crystal & space group & case & measured & theory & remark & result \\
\hline
CaMn2Sb2 & P42mc, tetragonal & - & - & r²SCANh & - & theoretical minimum direct energy gap 1.10 eV; density 4.86 g/cc \\
Na5Tl3Fe2O10 & C2/m, monoclinic & - & - & r²SCAN+U & - & formation enthalpy -1.45 eV/atom \\
Cs4AuSbCl10 & I4/mmm & - & - & DFT-HSE06 & - & theoretical minimum direct energy gap 1.22 eV \\
VFe & Cmmm & - & VFe (Pm-3m): volume 12.32 Å³/atom (diffraction) & DFT-r2SCAN & - & V/N 12.2 Å³/atom \\
Y2Pt3Zn & Pmc21, orthorhombic & - & - & DFT-r2SCAN & - & formation enthalpy -1.11 eV/atom \\
UHf2N2 & R-3m & no spin & - & DFT-r2SCAN & - & theoretical VBM–CBM gap 0.00 eV \\
ordered K1.5Na0.5CrO4 & P-3m1, trigonal & - & - & DFT-r2SCAN & - & magnetic moment 0.00 μB/atom \\
HgZnSiS4 & I-4, tetragonal & - & - & r²SCAN+rVV10 & - & V/N 22.2 Å³/atom \\
Mn3RhC & Pm-3m, cubic & transition: Néel & - & PBE force theorem & - & θCW (magnetic force theorem) -847 K \\
Ba2NiMnO6 & Fm-3m, cubic & - & - & r²SCAN+U & - & V/N 12.7 Å³/atom \\
ordered CoTe0.5Se1.5 & P21, monoclinic & - & - & DFT-r2SCAN & - & formation enthalpy -0.26 eV/atom \\
FeBe4Ga & F-43m & - & - & DFT-r2SCAN & - & density 4.91 g/cc; E_hull (compound itself excluded from the hull) 46 meV per atom; atomisation energy per atom 3.85 eV/atom; DOS at EF 0.28 per eV per atom \\
Ta2Be3Al & P63/mmc, hexagonal & - & - & DFT-r2SCAN & - & formation enthalpy -0.32 eV/atom \\
mercury telluride & Pnma, orthorhombic & - & HgTe (F-43m): density 8.17 g/cm³, cohesive energy 71.7 kcal/mol & r²SCAN+rVV10 & - & density 8.42 g/cc; E_hull (compound itself excluded from the hull) 71 meV per atom; atomisation energy per atom 1.71 eV/atom \\
TaI3Br2 & P63/mmc, hexagonal & - & - & r²SCAN+rVV10 & - & total (electronic + ionic) dielectric constant 5.3 \\
U2C3N & C2/m, monoclinic & - & - & DFT-r2SCAN & - & density 11.25 g/cc; E_hull (compound itself excluded from the hull) 61 meV per atom; atomisation energy per atom 7.00 eV/atom; DOS at EF 0.44 per eV per atom \\
Rb2NiPdF6 & R-3m, rhombohedral & transition: Néel & - & r²SCAN+U linear response, Monte Carlo & - & linear-response Néel temperature TN 454 K \\
KLaMo2O8 & I-4 & - & - & DFT-r2SCAN & - & elastic shear modulus 33 GPa; Young's modulus E 86 GPa \\
KCrTi3O8 & Cm, monoclinic & - & - & DFT-r2SCAN & - & formation enthalpy -3.04 eV/atom \\
dicobalt nitride & Fd-3m, cubic & - & - & DFT-r2SCAN & - & theoretical VBM–CBM gap 0.00 eV \\
N2S3O2·H2O & Cm & - & - & r²SCAN+D4 & - & V/N 14.1 Å³/atom \\
Zr3N3SCl & R-3m, rhombohedral & - & - & r²SCAN+rVV10 & - & V/N 15.5 Å³/atom \\
MgCuAs & Cmmm, orthorhombic & - & - & DFT-r2SCAN & - & density 5.01 g/cc; E_hull (compound itself excluded from the hull) 94 meV per atom; atomisation energy per atom 3.18 eV/atom; DOS at EF 0.30 per eV per atom \\
NiOsO4 & I41md & - & - & r²SCAN+U & - & theoretical VBM–CBM gap 0.00 eV \\
RbAgSe & P63/mmc, hexagonal & - & - & DFT-PBE & - & formation enthalpy -0.69 eV/atom \\
RbInSnCl6 & Pna21, orthorhombic & - & - & HSEsol & - & theoretical VBM–CBM gap 4.07 eV \\
SrAcCuH6 & Cm, monoclinic & - & - & r²SCANh & - & theoretical minimum direct energy gap 1.82 eV; density 5.97 g/cc; E_hull (compound itself excluded from the hull) 22 meV per atom \\
BeGa2Se4 & I-4, tetragonal & - & - & rev-vdW-DF2 & - & magnetic moment 0.00 μB/atom \\
MnNiCuAl & F-43m, cubic & - & - & DFT-r2SCAN & - & magnetic moment 1.02 μB/atom \\
PmPd2Cu3 & Imm2, orthorhombic & - & - & DFT-r2SCAN & 4f moments left out & magnetic moment 0.00 μB/atom \\
Mn3FeSnSb & Pmm2 & - & - & DFT-r2SCAN & - & formation enthalpy -0.06 eV/atom \\
LaAuGe & P63/mmc & - & LaAuGe (P63mc): volume 23.45 Å³/atom (diffraction) & DFT-PBE & - & V/N 24.3 Å³/atom \\